Calculated properties

Within r²SCAN, Ta6GeBi [F4132, No. 210] is found to have an E_f of -0.02 eV/atom.
Within r²SCAN, CuMgGe3N5 [C2, No. 5] is found to have an E_f of -0.24 eV/atom.
CsAl2I7 [Pnma, No. 62] was studied in r²SCAN, where its E_f equals -1.00 eV/atom.
Within HSE, MnO [I-4m2] is found to have an E_f of -1.92 eV/atom. Experimentally, MnO (Fm-3m) has a formation enthalpy of -90.8 kcal/mol, or -1.97 eV/atom (298 K).
KLaNiN2 [Pnma, No. 62] was studied in r²SCAN, where its E_f equals -0.68 eV/atom.
Within r²SCAN, VAu [I41/amd] is found to have an E_f of -0.08 eV/atom.
Within r2SCANh, LiMnAs [P4/nmm, No. 129] is found to have an E_f of -0.74 eV/atom.
Within r²SCAN, Al5O3F9 [R-3c, No. 167] is found to have an E_f of -3.58 eV/atom.
CuFeRh2O5 [P-6m2, No. 187] was studied in HSE, where its E_f equals -1.08 eV/atom.
CaAg2 [Imma, No. 74] was studied in r2SCAN+rVV10, where its E_f equals -0.26 eV/atom. Experiment gives it a formation enthalpy of -72.31 kJ/mol (KHg2 type, solution calorimetry).
Ba5PbNb2S10 [Fmm2, No. 42] was studied in r²SCAN, where its E_f equals -1.77 eV/atom.
Within r²SCAN, RaCuNbS4 [I-4, No. 82] is found to have an E_f of -1.37 eV/atom.
Within r²SCAN, ZrTi2N4 [P4122, No. 91] is found to have an E_f of -1.59 eV/atom.
Within r2SCAN+rVV10, AgZn2InSe4 [P-3m1, No. 164] is found to have an E_f of -0.60 eV/atom.
Within r²SCAN, Hf4CrC3P2 [P-3m1] is found to have an E_f of -1.05 eV/atom.
Within r2SCAN+rVV10, InReS3 [P-1, No. 2] is found to have an E_f of -0.64 eV/atom.
Mn3Zn3C [Pbcm, No. 57] was studied in GGA-PBEsol, where its E_f equals 0.01 eV/atom.
Within r²SCAN, YGe2N3 [P6322, No. 182] is found to have an E_f of -0.70 eV/atom.
Within r2SCANh, Ga3Al5O12 [P-1] is found to have an E_f of -2.87 eV/atom.
Within r2SCAN+U, TlNiInI6 [P-1, No. 2] is found to have an E_f of -0.54 eV/atom.
AuAl2TiS5 [Pmmm] was studied in r2SCAN+rVV10, where its E_f equals -1.03 eV/atom.
TiTe3 [P21/m] was studied in r2SCAN+rVV10, where its E_f equals -0.58 eV/atom.
Within HSE, GeTc2O6 [C2/m, No. 12] is found to have an E_f of -1.53 eV/atom.
SrW4Ge [Amm2] was studied in r²SCAN, where its E_f equals -0.17 eV/atom.